Simulation summary

When monoclinic CaO<sub>6</sub>Sr<sub>5</sub> (C2/m) (biaxially strained by -3% in the (010) plane) is calculated with rigid-ion Morse (force field), the strain energy E<sub>s</sub> is 14.80 meV atom⁻¹ and the average in-plane stress (σ<sub>xx</sub> + σ<sub>yy</sub>)/2 (tensile > 0) is -5.020 GPa.

We ran r²SCAN on hexagonal Eu<sub>2</sub>GeSnZn<sub>2</sub> (P-6m2) (remark: doubtful: it relaxed to a cell whose proportions differ from the given one's by over 8%) and found that its frequency of the lowest Γ-point optical mode (negative values denote imaginary frequencies) is 31.35 cm⁻¹.

We ran MS0 on trigonal Cu<sub>2</sub>GeS<sub>4</sub>Sr (P3<sub>2</sub>21) and found that its calculated E<sub>g</sub>^dir is 1.539 eV.

When FrCu3S2 (P-3m1) is calculated with vdW-DF2 (remark: doubtful: it relaxed to a cell whose proportions differ from the given one's by over 8%), the calculated E<sub>g</sub>^dir is 2.072 eV.

We ran PBEsol+DMFT on NiBiNO (P4/nmm) (at 3 GPa) and found that its largest persistent d-electron local moment in the paramagnet is 0.042 μB, its largest instantaneous d-shell magnetic moment is 1.059 μB and its m*/m<sub>band</sub> is 1.158.

When cubic PbPdTi (F-43m) is calculated with r²SCAN, the single-crystal elastic constant C44 is 48.05 GPa, the ν<sub>H</sub> is 0.346, the polycrystalline longitudinal sound velocity is 4.226 km/s, the polycrystalline transverse sound velocity is 2.050 km/s and the θ<sub>D</sub> from elastic constants is 250.2 K.

We ran r²SCAN on CuIn5S4Se4 (P-42m) and found that its bulk modulus is 36 GPa.

We ran vdW-DF-C09 on hexagonal LaSeTeTl (P-6m2) (biaxially strained by -1.6% in the (0001) plane) and found that its strain energy E<sub>s</sub> is 3.233 meV atom⁻¹ and its average in-plane stress (σ<sub>xx</sub> + σ<sub>yy</sub>)/2 (tensile > 0) is -0.987 GPa.

We ran HSE06 on monoclinic Se<sub>5</sub>Sn<sub>4</sub>Te<sub>3</sub>Zn<sub>4</sub> (Cm) and found that its calculated energy band gap is 0.00 eV.

We ran SevenNet-0 (machine-learned potential) on CsH3Cu2S2O10 (C2/m) (remark: without LO-TO splitting) and found that its top zone-centre optical mode is 3655 cm⁻¹.

We ran PBEsol on Co2NiCuAl4 (Pmm2) and found that its θ<sub>D</sub> from elastic constants is 563.0 K.

We ran MS2 on rhombohedral AgCl<sub>6</sub>Cu (R-3) (pressurized to 4.5 GPa) and found that its density of states N(E) averaged over approximately E<sub>F</sub> ± 0.2 eV is 0.714 states/eV per atom.

We ran LAK on monoclinic Cd<sub>3</sub>PbS<sub>4</sub> (Pm) (biaxially strained by +1.5% in the (001) plane) and found that its V/N is 29.1 Å³/atom.

When rhombohedral HgPbSTe (R3m) is calculated with vdW-DF2 (remark: doubtful: the gap is so narrow that the bands may be crossed or inverted), the calculated E<sub>g</sub>^dir is 0.319 eV.

We ran PBEsol on tetragonal CsO<sub>4</sub>Rb<sub>2</sub>Rh (I-4m2) (uniaxial [001] strain of -1%) and found that its density of states N(E) averaged over approximately E<sub>F</sub> ± 0.2 eV is 0.497 states/eV per atom, its spin polarisation of the electronic states near the Fermi level is 99.31 %, its maximum site-projected spin moment is 0.899 μB, its strain energy E<sub>s</sub> is 0.304 meV atom⁻¹ and its stress along the uniaxial loading direction (positive for tension) is -0.332 GPa.

When tetragonal Al<sub>2</sub>Ti<sub>2</sub>W (P4/mbm) is calculated with vdW-DF2, the V/N is 16.8 Å³/atom.

When orthorhombic Co<sub>3</sub>Mn<sub>4</sub>Ni (Amm2) is calculated with PBEsol, the θ<sub>D</sub> from elastic constants is 522.8 K.

We ran PET-OMat-S (machine-learned potential) on orthorhombic CrNi<sub>3</sub> (Pmmn) and found that its Hill shear modulus is 92.59 GPa, its aggregate Young's modulus Y (VRH) is 237.2 GPa, its ν<sub>H</sub> is 0.281, its polycrystalline longitudinal sound velocity is 5.913 km/s, its polycrystalline transverse sound velocity is 3.263 km/s and its θ<sub>D</sub> from elastic constants is 488.4 K.

When orthorhombic Co<sub>4</sub>La<sub>3</sub>LuSn<sub>2</sub> (Amm2) is calculated with BEEF-vdW, the magnetization M is 0.23 μB per atom.

When triclinic CH<sub>3</sub>N<sub>3</sub>O<sub>2</sub>S (P-1) (uniaxial [001] strain of +2%) is calculated with HSE06+D3, the unit-cell edge length a is 5.711 Å, the unit-cell parameter b is 5.874 Å, the unit cell dimension c is 7.824 Å, the volumetric mass density is 1.752 g/cm^3, the average nearest-neighbor distance is 1.210 Å and the shortest C–neighbor distance in the first coordination shell is 1.088 Å. Measurements on CH3N3O2S (P-1) find a = 5.624, b = 5.95, c = 7.633 Å (single crystal, 120 K, single-crystal X-ray diffraction, on the paper's own axes).

We ran PBEsol on rhombohedral BiCs<sub>3</sub>CuRb<sub>2</sub>Sb (R3m) and found that its formation energy is -0.34 eV per atom.

We ran WC on trigonal CGe<sub>8</sub>Si<sub>3</sub> (P3m1) (remark: doubtful: it includes the strain energy of another functional's geometry) and found that its formation energy is 0.26 eV per atom.

We ran r²SCAN on tetragonal Co<sub>5</sub>CuNi (I4mm) and found that its V/N is 10.9 Å³/atom.

When Hf2Ir2Co2InPb (P-4m2) is calculated with r²SCAN, the volumetric mass density is 14.71 g/cm^3, the average nearest-neighbor distance is 2.776 Å, the unit-cell edge length a is 4.552 Å, the unit cell dimension c is 6.435 Å and the average distance from the Pb site to its 8 nearest neighbors is 2.806 Å.

We ran HSE06 on monoclinic Hg<sub>3</sub>MgSSeTe<sub>2</sub> (Cm) and found that its calculated E<sub>g</sub>^dir is 0.554 eV.

We ran PBEsol on orthorhombic AlBGa<sub>4</sub>N<sub>8</sub>Y<sub>2</sub> (Amm2) and found that its electron band mass is 0.24 m_0.

When monoclinic GePt<sub>4</sub>Si<sub>2</sub>SnZr<sub>4</sub> (Pm) (uniaxial [001] strain of +2.4%) is calculated with evGW@r2SCAN, the calculated energy band gap is 1.45 eV.

When IrGe (Pnma) (at 9 GPa) is calculated with PBEsol, the reflectance R at λ = 589 nm is 42.30 %, the index of refraction at 589 nm is 3.934, the extinction coefficient κ (λ = 589 nm) is 1.712, the index of refraction at 193 nm is 2.563 and the extinction coefficient κ (λ = 193 nm) is 2.558.

When triclinic C<sub>6</sub>H<sub>6</sub>N<sub>2</sub>O<sub>2</sub>Se (P-1) is calculated with r2SCAN+D3(BJ), the V/N is 10.6 Å³/atom.

We ran r2SCAN+D3(BJ) on trigonal Pt<sub>3</sub>S<sub>8</sub>Ti (P-3m1) and found that its V/N is 18.9 Å³/atom.

When rhombohedral Bi<sub>2</sub>InTe<sub>4</sub> (R3m) (R3m chemical order, 10% hetero-pairs) is calculated with PET-OMat-S (machine-learned potential) (remark: doubtful: it includes the strain energy of another functional's geometry), the energy measured from that of the R-3m ordering with an unlike-pair fraction of 40% is 26.88 meV atom⁻¹.

We ran LDA on WMoP2Sb2 (Cm) and found that its density of states N(E) averaged over approximately E<sub>F</sub> ± 0.2 eV is 0.228 states/eV per atom.